Simulation summary

When calcite-type cadmium carbonate is calculated with revPBE+D3, the bulk modulus B_0 is 96 GPa. In the lab, CdCO3 (R-3c) shows a bulk modulus of 97 GPa (calcite structure, powder, 300 K, high-pressure energy-dispersive XRD). We ran r²SCAN on fcc rhodium and found that its bulk modulus B_0 is 284 GPa. Experiment gives it a bulk modulus of 270.4 GPa (300 K). We ran vdW-DF3-opt2 on hcp Hf in P63/mmc and found that its bulk modulus B_0 is 114 GPa. As measured, Hf (P63/mmc) has a bulk modulus of 109 GPa (300 K). We ran GGA-PBE on rock-salt titanium carbide and found that its bulk modulus B_0 is 252 GPa. As measured, it has a bulk modulus of 241 GPa (single crystal, 298 K). We ran r²SCAN on iridium triarsenide (IrAs3) in Im-3, no. 204 and found that its bulk modulus B_0 is 144 GPa. Experiment gives it a bulk modulus of 150 GPa (skutterudite). When β-silver iodide in P63mc, no. 186 is calculated with rev-vdW-DF2, the bulk modulus B_0 is 30 GPa. Experiment gives it a bulk modulus of 24 GPa (B4, 295 K). When ZrGeO4 in I41/a is calculated with GGA-PBEsol, the bulk modulus B_0 is 223 GPa. As measured, it has a bulk modulus of 238 GPa. We ran revPBE+D3 on szomolnokite (FeSO4·H2O) (remark: D3 may have made this false) and found that its bulk modulus B_0 is 49 GPa. In the lab, it shows a bulk modulus of 45 GPa (high-pressure diffraction). We ran GGA-PBE on wurtzite zinc oxide and found that its bulk modulus B_0 is 129 GPa. In the lab, it shows a bulk modulus of 141.4 GPa. We ran RPBE on monoclinic europium phosphate and found that its bulk modulus B_0 is 73 GPa. Experiment gives it a bulk modulus of 127 GPa (polycrystal). When sylvanite AgAuTe4 is calculated with HSE, the bulk modulus B_0 is 29 GPa. As measured, AgAuTe4 (P2/c) has a bulk modulus of 41.1 GPa (low-pressure monoclinic P2/c, single crystal, 300 K, high-pressure XRD). When NaCl-type yttrium antimonide is calculated with r²SCAN+rVV10, the bulk modulus B_0 is 66 GPa. Measurements on it find a bulk modulus of 58 GPa (synchrotron powder X-ray diffraction under pressure). We ran revPBE+D3 on monoclinic Cu2GeS3 in Cc and found that its bulk modulus B_0 is 85 GPa. When pyrochlore yttrium dititanate in Fd-3m, no. 227 is calculated with HSE, the bulk modulus B_0 is 207 GPa. Measurements on it find a bulk modulus of 170.7 GPa (single crystal, resonant ultrasound spectroscopy). When Re2P in Pnma, no. 62 is calculated with rev-vdW-DF2, the bulk modulus B_0 is 305 GPa. Experiment gives it a bulk modulus of 304 GPa (powder). When tetragonal WSi2 in I4/mmm is calculated with PBE0, the bulk modulus B_0 is 245 GPa. Experimentally, it has a bulk modulus of 222 GPa.